First-principles data

DFT (PBEsol) run on AuCd-type MoIr finished: volume = 14.5 Å^3/atom [experiment: volume = 14.64 Å³/atom (diffraction)]
PET-OMAD-S (machine-learned potential) run on TiSiC2 in P3m1 finished: volume = 11.6 Å^3/atom
TPSS run on MgAl2O4 spinel in Fd-3m, -1.5% biaxial strain in the (001) plane finished: volume = 9.5 Å^3/atom [experiment: unstrained MgAl2O4 (Fd-3m): volume = 9.45 Å³/atom (diffraction)]
PET-OMat-S (machine-learned potential) run on cubic perovskite LiBaF3 finished: volume = 13.3 Å^3/atom
r2SCAN meta-GGA run on ferroselite (FeSe2) finished: volume = 16.5 Å^3/atom [experiment: volume = 16.51 Å³/atom (148 K, diffraction)]
DFT-LDA run on NaH in Fm-3m finished: volume = 12.9 Å^3/atom [experiment: volume = 14.53 Å³/atom (diffraction)]
GFN1-xTB (tight binding) run on Ge-I, at 6 GPa finished: volume = 22.7 Å^3/atom [experiment: Ge (Fd-3m) at ambient pressure: volume = 22.63 Å³/atom (diffraction)]
AM05 run on wurtzite GaN, (0001) biaxial strain, ε = -0.75% finished: volume = 11.2 Å^3/atom [experiment: unstrained GaN (P63mc): volume = 11.52 Å³/atom (diffraction)]
SevenNet-0 (machine-learned potential) run on ordered LiI0.125Cl0.875 in Fm-3m finished: volume = 18.1 Å^3/atom
SCAN run on ordered Si0.5Ge0.5 in P-3m1, (0001) biaxial strain, ε = +2% finished: volume = 22.0 Å^3/atom
DFT (PBEsol) run on Heusler LiPd2Ge, uniaxial strain ε = -2% along [001] finished: volume = 13.4 Å^3/atom
PET-MAD-S 1.6 (machine-learned potential) run on hexagonal InN, uniaxial strain ε = +2.4% along [11-20] finished: volume = 15.7 Å^3/atom [experiment: unstrained InN (P63mc): volume = 15.39 Å³/atom (diffraction)]
MEAM (force field) run on B11 ZrAg in P4/nmm, at 6 GPa finished: volume = 19.0 Å^3/atom [experiment: ZrAg (P4/nmm) at ambient pressure: volume = 19.85 Å³/atom (diffraction)]
PET-OMAD-S (machine-learned potential) run on antifluorite Rb2Te in Fm-3m, uniaxial strain ε = -1% along [001] finished: volume = 49.7 Å^3/atom
DFT-LDA run on ordered Mg0.5Hg0.5S in P-4m2, (001) biaxial strain, ε = +1% finished: volume = 23.2 Å^3/atom
DFT (PBE) run on Ca2N in R-3m, at 1 GPa finished: volume = 23.1 Å^3/atom [experiment: Ca2N (R-3m) at ambient pressure: volume = 24.02 Å³/atom (298 K, diffraction)]
DFT (PBEsol) run on C15 ZrMo2 in Fd-3m finished: volume = 17.8 Å^3/atom [experiment: volume = 18.15 Å³/atom (diffraction)]
DFT-LDA run on Li2PdGa in F-43m finished: volume = 13.1 Å^3/atom
DFT (PBEsol) run on K2NiF4-type Sr2TiO4, at 4 GPa finished: volume = 13.1 Å^3/atom [experiment: Sr2TiO4 (I4/mmm) at ambient pressure: volume = 13.58 Å³/atom (diffraction)]
PET-MAD-S 1.6 (machine-learned potential) run on Al4N3As in R3m finished: volume = 13.4 Å^3/atom
DFT (PBE) run on ordered Hf0.5Zr0.5C in P4/mmm, 1/1 SL finished: volume = 12.8 Å^3/atom
optB86b-vdW run on cubic Laves phase LaIr2 finished: volume = 19.0 Å^3/atom [experiment: volume = 18.92 Å³/atom (diffraction)]
DFT-LDA run on ZnTe in F-43m, at 1.5 GPa finished: volume = 26.0 Å^3/atom [experiment: ZnTe (F-43m) at ambient pressure: volume = 28.08 Å³/atom (diffraction)]
PET-OMAD-S (machine-learned potential) run on NaInSe2 in R-3m finished: volume = 23.8 Å^3/atom [experiment: volume = 23.79 Å³/atom (diffraction)]